Cu3 Sb1 Te4 (space group I-42m, no. 121) by PET-OMAD-S (machine-learned potential) → formation energy 0.00 eV/atom
(100) P2 Pd1 Rh1 Sr1 surface (space group I-4m2, no. 119), slab thickness = 6.2 Å by HSE → computed energy gap 0.00 eV
C1 Se3 Te4 Y8 (space group R-3m, no. 166), V(Y)^{0} center (13-fold site), vs. pure elements, 32 atoms/cell by MACE-MPA-0 (machine-learned potential) → formation energy 1.59 eV
Yb2Co3NiSi4 (space group C222) by HSEsol → computed energy gap 0.00 eV
Na2MgAlF7 weberite by GW (G₀W₀@r2SCAN) → computed largest gap near EF 11.62 eV, computed gap between the highest occupied and lowest unoccupied levels 11.62 eV
SrRhGa6 (space group P4/mmm), neutral Ga vacancy (9-fold site), 32-atom cell by HSE → average DOS within approximately ±0.4 eV of the Fermi level 0.310 states/eV per atom
(110) Hf2 Se3 surface (space group P2_1/m, no. 11), slab thickness = 12.7 Å by HSE (remark: doubtful: it includes the strain energy of another functional's geometry) → surface formation energy 1.27 J/m2
Ag1 In2 Mn1 Se4 (space group I-42m, no. 121) by r²SCAN (remark: doubtful: it includes the strain energy of another functional's geometry) → formation energy -0.57 eV/atom
Co1 Fe7 (space group Pmmm, no. 47), Ga(Co) center, sublattice concentration 1/4 by MACE-MPA-0 (machine-learned potential) → substitution energy -0.11 eV
silver metaborate (space group C2/m, no. 12), Si(B) center, sublattice concentration 1/8 by GGA-PBEsol → substitution energy 1.20 eV
(100) Ag2 Ge1 Mg1 O4 surface (space group I-4, no. 82), slab thickness = 10.0 Å by HSE → electron affinity 4.92 eV
Cu1 Ga1 Se1 Te1 (space group I2_12_12_1, no. 24) by HSE → computed energy gap 1.26 eV; vs expt.: Cu1 Ga1 Se1 Te1 (I-42d): band gap 1.4 eV (film, optical transmittance and reflectance)
Cs2ZrCl6 (space group Fm-3m), (111) surface, 12.0 Å film by mTASK → E_vac − E_VBM 7.41 eV
Zr6NO (space group P-31c), neutral Zr vacancy, 32-atom cell by GGA-PBEsol → average DOS within approximately ±0.4 eV of the Fermi level 0.799 states/eV per atom
(110) Rh1 Ru1 V1 Zn1 surface (space group F-43m, no. 216), slab thickness = 8.4 Å by HSE (remark: doubtful: it includes the strain energy of another functional's geometry) → surface formation energy 2.67 J/m2
Ce1 H2 O6 P2 (space group P-3m1, no. 164), two-dimensional crystal, layer number N = 1 by DFT-LDA → computed Eg (direct) 1.409 eV
Ni3 Sb1 (space group Pm-3n, no. 223), O(i)^{0} center, 32-site supercell by HSE (remark: doubtful: the average over energy may be far from the value at the Fermi level itself, and can even change the other way) → average DOS within approximately ±0.4 eV of the Fermi level 0.475 states/eV per atom
Hf3 S5 Se5 Ti2 (space group Cm, no. 8), two-dimensional crystal, 2L by rVV10 (remark: doubtful: the gap is so narrow that the bands may be crossed or inverted) → computed energy gap 0.08 eV
Mn1 Ni5 Pt2 (space group Pmmm, no. 47) by GGA-PBEsol → average DOS within approximately ±0.4 eV of the Fermi level 1.439 states/eV per atom, spin polarization near the Fermi level -18.40 %, largest local magnetic moment (spin contribution) 3.182 Bohr magnetons
Rh3 Sc1 Y2, (010)-oriented film, roughly 14 Å in thickness, a {110} face of the cubic parent, outermost rhodium substituted with cobalt by r²SCAN → computed energy gap 0.00 eV
Ag3 Al4 Cu1 La2 (space group C222, no. 21), Sr(La) center, sublattice concentration 1/6 by MACE-MPA-0 (machine-learned potential) → substitution energy 0.63 eV
Ni2InGa2, (10-10) film, about 11 Å thick (on the ordered crystal's own axes), with Zn for the outermost Ga by MVS → work function Φ 4.59 eV
PdCuSn2 (space group P-3m1), neutral Cu-on-Pd antisite, 36-atom cell, from the pure elements by GGA-PBEsol → formation energy 1.02 eV
ordered Sc0.5Al0.5N (space group P-4m2, no. 115) by PET-OMat-S (machine-learned potential) → incompressibility 157 GPa